First-principles data

Crystal & Space group & Theory & Volume per atom [Å³/atom] & experiment \\
\hline
anhydrous magnesium chloride & Pa-3 & r2SCAN+rVV10 & 20.0 & MgCl2 (P-3m1): volume = 22.68 Å³/atom (diffraction) \\